We ran r²SCAN on TiCdB (space group P6_3/mmc) and found that its bulk elastic modulus is 123 GPa.
We ran r²SCAN on Bi2S11 (space group Pmn2_1) and found that its density ρ is 3.13 g/cm3, its energy above the lowest-energy combination of other phases is 52 meV atom⁻¹ and its cohesive energy of the solid is 2.96 eV per atom.
We ran r²SCAN on ThOF2 (thorium oxyfluoride) (space group P6_3/mmc) and found that its volume is 13 A^3/atom.
We ran r²SCAN on NiCu2Al5 (space group R3m) and found that its formation energy from the elements is -0.4 eV per atom.
We ran r²SCAN on RbGdRu4P4 (space group P4/mmm) and found that its density ρ is 6.83 g/cm3, its energy above the lowest-energy combination of other phases is -2 meV atom⁻¹, its cohesive energy of the solid is 5.28 eV per atom and its N(E_F) is 0.35 per eV per atom.
When Lu2ZnGeO6 (space group P2_1/c) is calculated with r²SCAN, the volume is 11 A^3/atom.
We ran PBE on Rb2CuF6 (space group I4/mmm) and found that its net spin moment is 0.1 μB per atom.
We ran r²SCAN+U on VP2O7 (space group Cc) and found that its formation energy from the elements is -2.4 eV per atom.
We ran r²SCAN on MnNi6Ge4Si2 (space group P6/mmm) and found that its density ρ is 7.66 g/cm3, its energy above the lowest-energy combination of other phases is 77 meV atom⁻¹, its cohesive energy of the solid is 4.60 eV per atom and its N(E_F) is 0.28 per eV per atom.
We ran r²SCAN on Cs2PdF4 (space group I4/mmm) and found that its density ρ is 5.28 g/cm3, its energy above the lowest-energy combination of other phases is 13 meV atom⁻¹ and its cohesive energy of the solid is 3.65 eV per atom.
When A15 V3Sb (space group Pm-3n) is calculated with r²SCAN, the volume is 15 A^3/atom. Experiment gives it a volume of 14.71 Å³/atom (diffraction).
We ran r²SCAN on Cu2ZnGeSe4 (space group I-4) and found that its formation energy from the elements is -0.4 eV per atom.
When MgW3H2 (space group C2/m) is calculated with r²SCAN, the volume is 12 A^3/atom.
We ran r²SCAN+rVV10 on InP (indium phosphide) and found that its bulk elastic modulus is 71 GPa. Experiment gives it a bulk modulus of 72.7 GPa.
We ran r²SCAN on Pt2CuIn (space group P4/mmm) and found that its net spin moment is 0.0 μB per atom.
We ran r²SCAN on Sr6Ni2O9 (space group I4/m) and found that its formation energy from the elements is -2.4 eV per atom.
We ran r²SCAN+rVV10 on AgTe3I (space group Pmna) and found that its density ρ is 6.01 g/cm3, its energy above the lowest-energy combination of other phases is 2 meV atom⁻¹ and its cohesive energy of the solid is 2.54 eV per atom.
When Cs3EuBr3Cl2 (space group Pc) is calculated with PBE, the density ρ is 3.00 g/cm3, the energy above the lowest-energy combination of other phases is 83 meV atom⁻¹ and the cohesive energy of the solid is 3.17 eV per atom.
We ran HSE06 on CsK2As (space group Fm-3m) and found that its volume is 36 A^3/atom.
We ran r²SCAN+rVV10 on CrVWO6 (space group P42nm) and found that its volume is 10 A^3/atom.
When Pd3In (space group P63/mmc) is calculated with PBE, the density ρ is 10.93 g/cm3, the cohesive energy of the solid is 3.79 eV per atom and the N(E_F) is 0.63 per eV per atom.
When PdRhTe2I2 (space group C2/m) is calculated with r²SCAN+rVV10, the net spin moment is 0.0 μB per atom.
We ran r²SCAN+U+rVV10 on Tl2NiCoCl6 (space group P2_1/m) (remark: the magnetic order is undecided) and found that its largest site-resolved magnetic moment is 2.66 Bohr magnetons, its net magnetization is 0.00 T and its magnetic energy difference ΔE = E_other − E_FM (lowest-energy other order) is -1 meV per magnetic atom.
When Cr3W2O15 (space group C2) is calculated with r²SCAN, the volume is 13 A^3/atom.